First-principles data

CaY in #221, uniaxially strained by -2% along [110] / PBE (remark: without LO-TO splitting) / highest zone-center phonon frequency 177 cm-1
germanium carbide (GeC) in #156, -4.5% biaxial strain parallel to (0001) / r²SCAN+D3(BJ) (remark: without LO-TO splitting) / highest zone-center phonon frequency 845 cm-1
rocksalt strontium oxide / PBE (remark: without LO-TO splitting) / highest zone-center phonon frequency 218 cm-1; vs experiment: highest zone-centre phonon = 224 cm⁻¹
B1 calcium selenide, +2.25% [001]/[110] shear strain / PBEsol (remark: without LO-TO splitting) / highest zone-center phonon frequency 183 cm-1; vs experiment: unstrained CaSe (Fm-3m): highest zone-centre phonon = 168 cm⁻¹ (single crystal, infrared reflection)
Ba3In2O5Cl2 in #139 / PBEsol (remark: without LO-TO splitting) / highest zone-center phonon frequency 692 cm-1
titanium monosilicide (TiSi) in #65, uniaxially strained by -2.4% along [001] / PBEsol (remark: without LO-TO splitting) / highest zone-center phonon frequency 380 cm-1
cubic CsGeBr3 in Pm-3m / CHGNet 0.3.0 (machine-learned potential) (remark: without LO-TO splitting) / highest zone-center phonon frequency 68 cm-1; vs experiment: CsGeBr3 (R3m): highest zone-centre phonon = 160 cm⁻¹ (powder, unpolarised Raman)
SnHf2SiO8 in #35 / SevenNet-0+D3(BJ) (machine-learned potential) (remark: without LO-TO splitting) / highest zone-center phonon frequency 813 cm-1
In3AsSb2 in #44, pressure: 4 GPa / PBEsol (remark: without LO-TO splitting) / highest zone-center phonon frequency 231 cm-1
TiW in #65, +2% biaxial strain parallel to (010) / EAM (force field) (remark: without LO-TO splitting) / highest zone-center phonon frequency 260 cm-1
HfTiGe2O8 in Immm / PBE (remark: without LO-TO splitting) / highest zone-center phonon frequency 788 cm-1
SrCaSn2O6 in #123 / PBEsol (remark: without LO-TO splitting) / highest zone-center phonon frequency 788 cm-1
trigonal tellurium in #154 / PET-MAD-S 1.6 (machine-learned potential) (remark: without LO-TO splitting) / highest zone-center phonon frequency 138 cm-1; vs experiment: highest zone-centre phonon = 141 cm⁻¹ (Raman at room temperature)
Ga2ScIn3N6 in #5 / PET-MAD-S 1.6 (machine-learned potential) (remark: without LO-TO splitting) / highest zone-center phonon frequency 648 cm-1
GaTe, sheet, on the lattice of GaSe / MACE-MPA-0 (machine-learned potential) (remark: without LO-TO splitting) / highest zone-center phonon frequency 274 cm-1
R8 silicon in #148, under uniaxial strain of +1% in the [0001] direction, other dimensions fixed / PET-OMAD-S (machine-learned potential) (remark: without LO-TO splitting) / highest zone-center phonon frequency 480 cm-1; vs experiment: unstrained Si (diamond cubic, Fd-3m): highest zone-centre phonon = 520 cm⁻¹ (single crystal, micro-Raman)
chalcopyrite MgSiN2 in I-42d / PBEsol (remark: without LO-TO splitting) / highest zone-center phonon frequency 866 cm-1; vs experiment: MgSiN2 (wurtzite-derived orthorhombic, Pna21): highest zone-centre phonon = 1026 cm⁻¹ (powder, Raman)
TaSbO5 in Pmc21 / PET-MAD-S 1.6 (machine-learned potential) (remark: without LO-TO splitting) / highest zone-center phonon frequency 976 cm-1
Cs2La2Sb2O in Imm2 / MACE-MPA-0 (machine-learned potential) (remark: without LO-TO splitting) / highest zone-center phonon frequency 407 cm-1
GaY2N3 in P3m1 / MACE-MPA-0 (machine-learned potential) (remark: without LO-TO splitting) / highest zone-center phonon frequency 598 cm-1
Co2RuSi in #225 / PBE (remark: doubtful; without LO-TO splitting) / highest zone-center phonon frequency 271 cm-1
NaCl-type yttrium monoselenide / rSCAN (remark: without LO-TO splitting) / highest zone-center phonon frequency 206 cm-1
rock-salt TiC in Fm-3m, at 12 GPa / PBEsol (remark: without LO-TO splitting) / highest zone-center phonon frequency 581 cm-1
cubic perovskite barium zirconate / PBEsol (remark: without LO-TO splitting) / highest zone-center phonon frequency 499 cm-1; vs experiment: highest zone-centre phonon = 516 cm⁻¹ (cubic perovskite, single crystal, infrared reflectivity with Kramers-Kronig analysis)